* TaWC2 (space group P-3m1): r2SCAN+rVV10 atomic volume 10.7 A^3/atom
* Li2O (space group Fm-3m), uniaxially strained by +1.5% along [001]: BLYP lowest Γ-point phonon frequency excluding acoustic modes (imaginary reported as negative) 403.0 1/cm, average high-frequency dielectric constant 2.770, mean long-wavelength refractive index 1.664, n_e − n_o -0.001; vs expt.: unstrained Li2O (Fm-3m): electronic permittivity = 2.68 (infrared reflectivity); unstrained Li2O (cubic, Fm-3m): refractive index = 1.644 (at 589 nm, 298 K)
* AlGaCu (space group F-43m): RPA@r2SCAN formation energy -0.14 eV per atom
* CuZr2Hf (space group P4/mmm), at the lattice parameters of HfZr2Ag: DFT (LDA) electronic DOS in a window of about ±0.2 eV centered on the Fermi energy 0.764 states/eV per atom, average Fermi velocity 2.700 10⁵ m/s
* InMoHf2 (space group P4/mmm), pressure: 2 GPa: WC (remark: without LO-TO splitting) maximum zone-center phonon frequency (no LO-TO splitting) 198 1/cm
* 1T-TaSe2 (space group P-3m1), uniaxially strained by -2% along [1-100]: r2SCAN+D3(BJ) avg. transverse strain ε_T 0.403 %
* PtNO2F6 (space group Cmmm): DFT-r2SCAN (remark: doubtful: it includes the strain energy of another functional's geometry) formation energy -1.07 eV per atom
* PbBa2F6 (space group Immm), +1.6% isotropic strain within the (010) plane: DD-RSH-CAM calculated minimum direct band gap 9.317 eV